crystal	symmetry	theory	V/N [Å³ per atom]	experiment
Ba₃Ti₄F₁₈	R3	DFT-r2SCAN	14.4	-
Sr₂Ga₃Si	P-6m2	DFT-r2SCAN	24.8	-
Sr₂NiIrO₆	R-3	DFT-r2SCAN	12.1	-
diindium sulfide	P-3m1	r2SCAN+rVV10	24.8	-
Zr₂Pt₂InBi	I-42d	DFT-PBE	22.7	-
WReAlSi₃	P4mm	DFT-r2SCAN	13.5	-
ordered AgTe₀.₅S₁.₅	Cc	r2SCAN+rVV10	22.6	volume 22.90 Å³/atom (diffraction)
LiHB₂O₄	P2₁	DFT-r2SCAN	7.0	-